Calculated properties

Within hybrid DFT (HSE06), rhombohedral CmHfTa3C5 (R3m) is found to have a mean atomic volume of 12 Å³ per atom. rhombohedral YNb4N5 (R-3m) (non-spin-polarized) was studied in DFT (r2SCAN), where its mean atomic volume equals 11 Å³ per atom. Within r²SCAN+U, monoclinic MnP2O7 (C2) is found to have a mean atomic volume of 11 Å³ per atom. Within DFT (r2SCAN), Li3RhO3 (P1) is found to have a mean atomic volume of 9 Å³ per atom. trigonal ordered Cs1.5KNa0.5Sb (P3m1) was studied in DFT-PBE, where its mean atomic volume equals 48 Å³ per atom. NaBF4 (Pmn21) was studied in DFT (LDA), where its mean atomic volume equals 11 Å³ per atom. As measured, NaBF4 (Cmcm) has a volume of 12.11 Å³/atom (diffraction). Within r²SCAN+rVV10, monoclinic La10Ru5Cl4 (C2/m) is found to have a mean atomic volume of 29 Å³ per atom. tetragonal Cs2CaCl4 (I4/mmm) was studied in DFT (r2SCAN), where its mean atomic volume equals 36 Å³ per atom. Within r²SCAN+U, triclinic TlCuTiF7 (P-1) is found to have a mean atomic volume of 14 Å³ per atom. Within DFT-PBE, orthorhombic Ta4Co3B2 (Cmmm) is found to have a mean atomic volume of 13 Å³ per atom. CeSn4As5 (R-3m) was studied in DFT (r2SCAN), where its mean atomic volume equals 25 Å³ per atom. Within DFT (r2SCAN), tetragonal MgPt (P4/mmm) is found to have a mean atomic volume of 15 Å³ per atom. Within r²SCAN+rVV10, orthorhombic BaCuO2 (Cmcm) is found to have a mean atomic volume of 16 Å³ per atom. rhombohedral V3SnN (R-3c) was studied in DFT (r2SCAN), where its mean atomic volume equals 14 Å³ per atom. Within DFT (r2SCAN), tetragonal ZrIn3 (I4/mmm) is found to have a mean atomic volume of 22 Å³ per atom. tetragonal Cs4Sn9 (I4mm) (non-spin-polarized) was studied in DFT-PBE, where its mean atomic volume equals 47 Å³ per atom. tetragonal NaLaS2 (I41/amd) was studied in DFT (r2SCAN), where its mean atomic volume equals 26 Å³ per atom. Within DFT (r2SCAN), K4Cr3O6Br7 (P-1) is found to have a mean atomic volume of 26 Å³ per atom. LuHfNbO6 (Cc) was studied in hybrid DFT (HSE06), where its mean atomic volume equals 12 Å³ per atom. Within r²SCAN+U, orthorhombic CoScAlO4 (Imma) is found to have a mean atomic volume of 11 Å³ per atom. Within hybrid DFT (HSE06), tetragonal K4RhO5 (I4) is found to have a mean atomic volume of 18 Å³ per atom. trigonal La2AsI2 (P-3m1) was studied in r²SCAN+D4, where its mean atomic volume equals 37 Å³ per atom. CaLaB8 (Cmmm) was studied in DFT-PBE, where its mean atomic volume equals 11 Å³ per atom. WCl3 (C2/m) was studied in r²SCAN+U+rVV10, where its mean atomic volume equals 24 Å³ per atom.